First-principles data

paraguanajuatite (bismuth(III) selenide) was studied in r2SCAN+D3(BJ), where its a-axis length equals 4.143 angstrom, its length of lattice vector c equals 29.26 angstrom, its ρ$_{calc}$ equals 7.501 g/cc, its average nearest-neighbor distance ⟨d$_{NN}$⟩ equals 2.897 angstrom and its average layer-to-layer distance equals 9.752 angstrom. In experiments on it, a = 4.15, c = 28.65 Å (Bi2Te3 type) and the density is 7.4 g/cm³ (trigonal). Within PBE, Ge3SSeTe in Cm (under -1.5% of biaxial strain in the (11-20) plane) is found to have an a-axis length of 6.841 angstrom, a cell length b of 4.032 angstrom and a length of lattice vector c of 10.26 angstrom. Within r2SCAN, zincblende indium nitride is found to have an a-axis length of 5.006 angstrom. Measurements on it find a = 4.98 Å (3C, 298 K). Within PBE, 4H hexagonal silver is found to have an a-axis length of 2.940 angstrom and a length of lattice vector c of 9.550 angstrom. In experiments on it, a = 2.886, c = 10 Å (diffraction). Within PBEsol, rhombohedral lanthanum scandium bismuth oxide LaSc$_{2}$BiO$_{6}$ in R3 is found to have an a-axis length of 5.720 angstrom and a length of lattice vector c of 14.15 angstrom. Within rev-vdW-DF2, a substitutional chromium impurity at the molybdenum site in hexagonal molybdenum tantalum telluride MoTaTe$_{4}$ in P-6m2 (1 of 4 replaced) (remark: doubtful) is found to have an a-axis length of 3.603 angstrom, a length of lattice vector c of 13.81 angstrom, an average distance from the impurity site to the 6 nearest atoms of 2.673 angstrom and a ΔV$_{atom}$/V$_{atom}$ of -0.763 %. Within PBE+D3(BJ), N substituting for S (site 3 of 4) in WMoS2Se2 in Pm (12.5% N) is found to have an a-axis length of 5.545 angstrom, a cell length b of 3.206 angstrom, a length of lattice vector c of 12.48 angstrom, an average distance from the impurity site to the 3 nearest atoms of 1.991 angstrom and a ΔV$_{atom}$/V$_{atom}$ of -0.707 %. rhombohedral PtPdAsI in R3m was studied in PBE+D3(BJ), where its a-axis length equals 3.963 angstrom, its length of lattice vector c equals 18.48 angstrom, its ρ$_{calc}$ equals 9.976 g/cc, its average nearest-neighbor distance ⟨d$_{NN}$⟩ equals 2.558 angstrom and its average layer-to-layer distance equals 6.159 angstrom. Within PBE, a substitutional iron impurity at the gallium site in a sheet of gallium(II) sulfide (GaS) (1 of 18 replaced) is found to have an a-axis length of 3.651 angstrom, a thickness d from the bottommost to the topmost atom of 4.678 angstrom, an average distance from the impurity site to the 4 nearest atoms of 2.346 angstrom and an areal strain based on area per atom of 0.319 %. rhombohedral Al$_{3}$GaCdZnO$_{8}$ in R3m was studied in r2SCAN, where its a-axis length equals 5.835 angstrom and its length of lattice vector c equals 14.53 angstrom. Within PBE, a substitutional tellurium impurity at the antimony site in zincblende indium antimonide (1 of 16 replaced) is found to have an a-axis length of 6.662 angstrom, an average distance from the impurity site to the 4 nearest atoms of 2.993 angstrom and a ΔV$_{atom}$/V$_{atom}$ of 0.975 %. Within PBEsol, a substitutional magnesium impurity at the aluminum site in trigonal AlGa$_{3}$N$_{2}$P$_{2}$ in P3m1 (1 of 4 replaced) is found to have an a-axis length of 3.479 angstrom, a length of lattice vector c of 11.61 angstrom, an average distance from the impurity site to the 4 nearest atoms of 2.167 angstrom and a ΔV$_{atom}$/V$_{atom}$ of 0.229 %.